DFT results

SnCSi14 [P-42m] | PET-OMat-S (machine-learned potential) | elastic stiffness c44: 69.51 GPa | ν_H: 0.238 | estimated Vickers hardness (empirical correlation): 8.574 GPa | polycrystalline longitudinal sound velocity: 7.710 km/s | polycrystalline transverse sound velocity: 4.522 km/s | Debye characteristic temperature from elastic data: 553.7 K
rhombohedral ScInAl2O6 [R3] | MACE-MPA-0+D3(BJ) (machine-learned potential) | elastic stiffness c44: 98.77 GPa | ν_H: 0.260 | polycrystalline longitudinal sound velocity: 7.810 km/s | polycrystalline transverse sound velocity: 4.450 km/s | Debye characteristic temperature from elastic data: 681.9 K
rhombohedral BiSb3Se4Te2 [R3m] | PET-OMAD-S+D3(BJ) (machine-learned potential) | elastic stiffness c44: 36.89 GPa | ν_H: 0.312
InGaAlN3 [P3m1] | SevenNet-l3i5 (machine-learned potential) | elastic stiffness c44: 60.76 GPa
hexagonal IrRhAg6 [P-6m2] | PET-OMAD-S (machine-learned potential) | elastic stiffness c44: 46.20 GPa | ν_H: 0.347 | polycrystalline longitudinal sound velocity: 4.176 km/s | polycrystalline transverse sound velocity: 2.022 km/s | Debye characteristic temperature from elastic data: 269.3 K
tetragonal CdZnS2 [I-42d] | Stillinger-Weber (force field) | elastic stiffness c44: 38.73 GPa | ν_H: 0.295 | polycrystalline longitudinal sound velocity: 5.089 km/s | polycrystalline transverse sound velocity: 2.743 km/s | Debye characteristic temperature from elastic data: 324.3 K
MgCo6Ge3Si3 [P-6m2] | PET-OMat-S (machine-learned potential) | elastic stiffness c44: 74.45 GPa
tetragonal SrCoCO2 [P4/mmm] | CHGNet 0.3.0 (machine-learned potential) | elastic stiffness c44: 23.97 GPa | ν_H: 0.333 | polycrystalline longitudinal sound velocity: 6.294 km/s | polycrystalline transverse sound velocity: 3.147 km/s | Debye characteristic temperature from elastic data: 466.9 K
rhombohedral W3Mo4 [R3m] | EAM (force field) | elastic stiffness c44: 142.0 GPa | ν_H: 0.298 | polycrystalline longitudinal sound velocity: 5.836 km/s | polycrystalline transverse sound velocity: 3.132 km/s | Debye characteristic temperature from elastic data: 414.7 K
trigonal VCo2 [P-3m1] | PET-OMat-S (machine-learned potential) | elastic stiffness c44: 32.47 GPa | ν_H: 0.418 | polycrystalline longitudinal sound velocity: 5.185 km/s | polycrystalline transverse sound velocity: 1.942 km/s | Debye characteristic temperature from elastic data: 291.2 K
Ga4TeSe2S [P3m1] | PET-OMat-S+D3(BJ) (machine-learned potential) | elastic stiffness c44: 8.43 GPa | ν_H: 0.258
SrSi2 [R-3m] | MACE-MPA-0 (machine-learned potential) | elastic stiffness c44: 41.25 GPa | ν_H: 0.254 | polycrystalline longitudinal sound velocity: 5.829 km/s | polycrystalline transverse sound velocity: 3.348 km/s | Debye characteristic temperature from elastic data: 384.7 K [measured: SrSi2 (P4332): Debye temperature 380 K (polycrystal, from elastic constants, quoted from Hashimoto et al.)]
trigonal Cd3SSeTe [P3m1] | PBE | elastic stiffness c44: 12.47 GPa | ν_H: 0.351 | polycrystalline longitudinal sound velocity: 3.445 km/s | polycrystalline transverse sound velocity: 1.650 km/s | Debye characteristic temperature from elastic data: 176.7 K
ZrSSe [P3m1] | PBE+D3(BJ) | elastic stiffness c44: 12.89 GPa | ν_H: 0.216
HfO2 [I4/m] | PBEsol | elastic stiffness c44: 31.33 GPa | ν_H: 0.316 | polycrystalline longitudinal sound velocity: 4.539 km/s | polycrystalline transverse sound velocity: 2.354 km/s | Debye characteristic temperature from elastic data: 325.2 K [measured: HfO2 (P21/c): Debye temperature 484 K (polycrystal, from elastic constants, from sonic-resonance elastic moduli); HfO2 (phase not stated): Poisson's ratio 0.2]
rhombohedral Sc2BiAlO6 [R3] | SevenNet-0 (machine-learned potential) | elastic stiffness c44: 68.60 GPa | ν_H: 0.286 | polycrystalline longitudinal sound velocity: 6.281 km/s | polycrystalline transverse sound velocity: 3.438 km/s | Debye characteristic temperature from elastic data: 501.2 K